[DFT (PBEsol)] MoP (No. 129): ρ = 7.778 g cm⁻³, average nearest-neighbor distance = 2.443 Å, lattice parameter a = 3.134 Å, lattice constant c = 5.516 Å, min. NN distance for Mo = 2.443 Å; vs measured: MoP (P-6m2): density 7.34 g/cm³
[DFT (PBEsol)] CoNiSi4 (No. 123), +1% isotropic strain within the (001) plane: N(E) within ~0.2 eV of EF = 0.182 states/eV per atom, strain energy per atom = 1.975 meV per atom, mean in-plane stress (negative in compression) = 2.353 GPa
[DFT (PBEsol)] ordered Ga0.75Al0.25As (No. 8), +1% (001) biaxial strain, out-of-plane dimension fixed: min. optical phonon freq. at Γ (imag. as negative) = 61.72 cm⁻¹
[DFT (PBEsol)] BaO2SeZr (No. 123), pressurized to 5 GPa: lattice parameter a = 4.216 Å, lattice constant c = 5.186 Å, ρ = 6.117 g cm⁻³, average nearest-neighbor distance = 2.380 Å, minimum distance from Se to its nearest neighbors = 2.593 Å, largest Se–ligand distance in the first coordination shell = 2.593 Å
[DFT (LDA)] O2SnZn (No. 12): electron effective mass m* = 0.15 m_0
[hybrid DFT (HSE06)] CrSi2 (No. 181), -0.75% isotropic strain within the (0001) plane: calculated VBM–CBM gap = 1.4 eV; vs measured: unstrained CrSi2 (P6222): band gap 0.3 eV (approximate value)
[revPBE+D3(BJ)] BaCaF4 (R-3m): c33 = 101.1 GPa, c44 = 33.41 GPa
[DFT (PBEsol)] InAlN2 (R-3m) (remark: without LO-TO splitting): highest phonon wavenumber at q = 0 (without LO–TO splitting) = 607 cm⁻¹
[DFT (r2SCAN)] Pt2RhTe6 (No. 12) (remark: doubtful: it includes the strain energy of another functional's geometry): E_f = -0.5 eV per atom
[DFT (r2SCAN)] MgZnO2 (P3m1): min. optical phonon freq. at Γ (imag. as negative) = 134.5 cm⁻¹, one-third of the trace of the high-frequency dielectric tensor = 3.434, long-wavelength refractive index n∞ averaged over polarisation directions = 1.853
[PET-MAD-S 1.6 (machine-learned potential)] Ag3AsSe3 (No. 161), -1% isotropic strain within the (0001) plane: strain energy per atom = 0.480 meV per atom, mean in-plane stress (negative in compression) = -0.295 GPa
[HSE06@PBE] Hf3O8Si (No. 71): calculated VBM–CBM gap = 4.6 eV
[PBE+U] CdO5V2 (No. 59): volume = 13 Å³/atom
[DFT (r2SCAN)] cubic sodium tungsten bronze Na3O12W4 (No. 229): volume = 12 Å³/atom
[DFT (PBEsol)] Co2Ni3Si10 (No. 139): min. optical phonon freq. at Γ (imag. as negative) = 99.67 cm⁻¹
[DFT (PBEsol)] GePt (No. 216): N(E) within ~0.2 eV of EF = 0.424 states/eV per atom, Fermi velocity averaged over the Fermi surface = 9.429 10⁵ m/s, c11 = 114.1 GPa, c12 = 115.6 GPa, c44 = -4.09 GPa
[PET-MAD-S 1.6 (machine-learned potential)] Hf2N2O (Cmc21): volume = 20 Å³/atom
[Stillinger-Weber (force field)] ordered ZnS0.5Se0.5 (No. 115), uniaxial strain ε = -0.5% along [100] (remark: without LO-TO splitting): highest phonon wavenumber at q = 0 (without LO–TO splitting) = 442 cm⁻¹
[WC] FeNi (No. 221): magnetization M = 1.8 Bohr magnetons per atom; vs measured: Fe0.5Ni0.5 (alloy, Fm-3m): saturation moment per atom 1.65 μB (magnetisation)
[DFT (LDA)] ordered Sr0.5Ca0.5RuO3 (No. 123), pressurized to 8 GPa: spin polarization ratio near the Fermi energy = 10.46 %
[DFT (PBEsol)] cubic perovskite CsCdF3 (Pm-3m) (remark: without LO-TO splitting): highest phonon wavenumber at q = 0 (without LO–TO splitting) = 381 cm⁻¹
[DFT (LDA)] NiPt2Si4Zr (No. 6), uniaxial strain ε = +2.4% along [001]: calculated VBM–CBM gap = 0.0 eV
[DFT (PBE)] GaAlN2 (P3m1): volume = 11 Å³/atom
[DFT (PBEsol)] mohite (Cu2S3Sn), -1% isotropic strain within the (001) plane: strain energy per atom = 1.919 meV per atom, mean in-plane stress (negative in compression) = -1.422 GPa
[SevenNet-l3i5 (machine-learned potential)] PbSSnTe (No. 25), +1% isotropic strain within the (001) plane: volume = 32 Å³/atom
[DFT (PBEsol)] CuGaS2 (P4/mmm): N(E) within ~0.2 eV of EF = 0.367 states/eV per atom, Fermi velocity averaged over the Fermi surface = 7.115 10⁵ m/s
[PBE+D3] trigonal Te, +1.6% isotropic strain within the (0001) plane: volume = 34 Å³/atom; vs measured: unstrained Te (P3121): volume 33.99 Å³/atom (diffraction)
[DFT (LDA)] MoSSe (No. 187): volume = 18 Å³/atom
[GFN1-xTB (tight binding)] karrooite (MgO5Ti2), +2% isotropic strain within the (100) plane: volume = 10 Å³/atom; vs measured: unstrained MgO5Ti2 (Cmcm): volume 11.37 Å³/atom (diffraction)
[DFT (r2SCAN)] Ge2OF2 (C2/m): electron effective mass m* = 1.31 m_0
[MACE-MPA-0 (machine-learned potential)] ordered AlP0.5As0.5 (No. 115), in the unit cell of Ga2PAs: c44 = 54.64 GPa, Hill-averaged Poisson ratio = 0.297, polycrystalline longitudinal sound velocity = 6.902 km s⁻¹, vt (polycrystal) = 3.711 km s⁻¹, elastic-constant Debye temperature TD = 438.9 K
[DFT (PBEsol)] AgInTe2 (No. 156): DOS at the Fermi level = 0.164 states/eV per atom, Fermi velocity averaged over the Fermi surface = 2.330 10⁵ m/s